C4H6FN3Zn (I-42d): theory against experiment

### Volume
| source | value | notes |
|---|---|---|
| expt. | 9.76 Å³/atom | 293 K, diffraction |
| r2SCAN+rVV10 | 9.55 Å³/atom | calculated |